First-principles data

Within DFT-HSE06, cubic BiNa2Cs in Fm-3m is found to have a density of 4.652 g/cm³, a mean distance to the nearest neighbour of 3.556 Å, a lattice constant a of 8.212 Å and a mean distance from the Bi site to its 8 nearest neighbours of 3.556 Å.

orthorhombic Sb2Se3 (antimony selenide) in Fdd2 was studied in DFT-PBEsol, where its formation energy equals -0.18 eV/atom. Experiment gives Sb2Se3 (Pnma) a formation enthalpy of -128 kJ/mol (at 298.15 K, by direct synthesis calorimetry).

Within DD-RSH-CAM, monoclinic BaC2N2Se2 in C2/c is found to have a calculated band gap of 5.94 eV.

Within DFT-HSE06, tetragonal BSi2P in I-42d is found to have a calculated smallest direct gap of 0.969 eV.

trigonal B4P3Sb in P3m1 (uniaxial strain ∥ [1-100]: +1%) was studied in DFT (LDA), where its lowest optical phonon at the zone centre (negative if imaginary) equals 109.1 cm⁻¹.

monoclinic AsSeI in P21/m was studied in HSE06+D3(BJ), where its electron effective mass equals 0.21 m_e.

SrCO3 in C2/m was studied in DFT-r2SCAN, where its volume equals 13.5 Å³/atom. Experiment gives SrCO3 (Pnma) a volume of 12.95 Å³/atom (diffraction).

ZnHfN2 in I-42d (+2.4% biaxial strain in the (001) plane, other dimensions held) was studied in r2SCAN+D3(BJ) (remark: without LO-TO splitting), where its highest zone-center phonon equals 734 cm-1.